First-principles data

Ga$_{2}$BiSbO$_{8}$ (Immm) (fixed Al$_{2}$BiSbO$_{8}$ cell) was studied in GGA-PBEsol, where its lowest optical phonon frequency at Γ (imaginary shown as negative) equals 44.90 1/cm.
Within r²SCAN, CaScNi2Al4 (Amm2) (on the lattice of YScNi2Al4) is found to have a calculated band-gap energy of 0.00 eV.
Ta$_{2}$S$_{5}$ (tantalum sulfide) (C2/c) was studied in r2SCAN+D3(BJ)-ATM, where its harmonic mean of the directional hole effective masses equals 0.405 m_e.
Hf4C2AsSe (P-6m2) was studied in r²SCAN, where its average DOS within approximately ±0.2 eV of the Fermi level equals 0.317 states/eV per atom.
Within GGA-PBEsol, In4NPAs2 (P3m1) is found to have a ΔE$_{f}$ of 0.01 eV per atom.
NbPtCu4 (F-43m) was studied in LDA, where its calculated band-gap energy equals 0.00 eV.
MgBeC$_{4}$ (magnesium beryllium carbide) (Cmmm) was studied in HSE06+BSE, where its binding energy of the lowest zero-momentum exciton equals 0.357 eV and its n(589 nm) with excitonic effects equals 2.304.
Within GGA-PBEsol, Sn$_{8}$PbSi (tin lead silicide) (I-4) (remark: without LO-TO splitting) is found to have a highest phonon wavenumber at q = 0 (without LO–TO splitting) of 308 1/cm.
WNb$_{4}$ intermetallic (C2/m) was studied in HSE, where its volume equals 17.3 Å³ per atom.
Within GGA-PBEsol, Y$_{3}$Au$_{2}$Ga intermetallic (P4/mmm) is found to have an incompressibility of 86 GPa.
Measurements on Ag2GeS3 (Cmc21) find a thermal conductivity of 0.26 W/(m K) (polycrystal, 91% dense, 300 K, PPMS thermal transport). Within r²SCAN, Ag$_{2}$GeS$_{3}$ (Cmc2$_{1}$) is found to have a lowest optical phonon frequency at Γ (imaginary shown as negative) of 26.23 1/cm, an average lattice thermal conductivity at 300 K of 0.382 W/(m·K) and a direction-averaged lattice contribution to the thermal conductivity at 300 K with every element isotopically pure of 0.384 W/(m·K).
In experiments on LuCuS2 (Pnma), the volume is 20.06 Å³/atom (diffraction). Within r²SCAN, LuCuS$_{2}$ (lutetium copper sulfide) (P-42$_{1}$m) is found to have a volume of 19.4 Å³ per atom.